Calculated properties

Ca2FeSbO6 [P21/m], +1.5% biaxial strain in the (100) plane by PBE (remark: not the ground state) => cell volume per atom 12.3 A^3/atom
Sc2GeSiO7 [Cm] by PBEsol => cell volume per atom 12.0 A^3/atom
ZnMg3O4 [Pm-3m], +0.8% isotropic strain within the (001) plane by SCAN => cell volume per atom 9.4 A^3/atom
HfZrO4 [Pc], -0.5% biaxial strain in the (001) plane by rVV10 => cell volume per atom 11.5 A^3/atom
Ti3ZrN4 [Pm-3m] by GFN1-xTB (tight binding) => cell volume per atom 9.4 A^3/atom
TiO2 [Fd-3m], +0.75% isotropic strain within the (001) plane by LDA => cell volume per atom 23.8 A^3/atom [experiment: unstrained TiO2 (P42/mnm): volume 10.41 Å³/atom (diffraction)]
Mo3TiCN3 [P3m1] by PET-MAD-S 1.6 (machine-learned potential) => cell volume per atom 10.1 A^3/atom
Nb2CaBaO6 [P4/mmm], P = 10 GPa by r2SCAN => cell volume per atom 12.6 A^3/atom